Crystal & Space group & Case & lab value & Functional & Remark & Heat of formation [eV per atom] \\
\hline
ZrRu & Cmcm, No. 63 & - & ZrRu (Pm-3m): formation enthalpy -137 kJ/mol (calorimetry) & r2SCAN+rVV10 & - & -0.6 \\
Pb$_{2}$SnS$_{2}$Te & P$\bar{3}$m1, No. 164 & - & - & HSE06 & - & -0.4 \\
Pd$_{6}$Cu$_{5}$Ge & Cmmm, No. 65 & - & - & r2SCAN+D3(BJ)-ATM & doubtful: it includes the strain energy of another functional's geometry & -0.2 \\
Al$_{3}$As$_{2}$Sb & Pmn2$_{1}$, No. 31 & - & - & rVV10 & doubtful: it includes the strain energy of another functional's geometry & -0.4 \\
TaSn$_{2}$S$_{4}$Se$_{2}$ & C2/m, No. 12 & freestanding sheet, thickness 1 layer & - & HSE06+D3(BJ) & doubtful: it includes the strain energy of another functional's geometry & -0.6 \\
InBiSe2 & R3m & - & - & optB86b-vdW & doubtful: it includes the strain energy of another functional's geometry & -0.4 \\
In$_{6}$PAs$_{5}$ & Cm, No. 8 & - & - & r2SCAN & - & -0.4 \\
Ni$_{2}$PtAuBi$_{6}$ & Pm, No. 6 & - & - & HSE06 & - & -0.1 \\
Nb$_{2}$FeB$_{2}$ & P4/mbm, No. 127 & - & - & HSE06 & doubtful: it includes the strain energy of another functional's geometry & -0.7 \\
Sc$_{4}$FeZn$_{3}$ & P4/mmm, No. 123 & - & - & HSE06 & doubtful: it includes the strain energy of another functional's geometry & -0.2 \\
TaNi$_{4}$Ga & C2/m, No. 12 & - & - & PBEsol & - & -0.3 \\
Ti$_{2}$AsPSe$_{8}$ & C2/m, No. 12 & - & - & SevenNet-0 (machine-learned potential) & doubtful: it includes the strain energy of another functional's geometry & -0.6 \\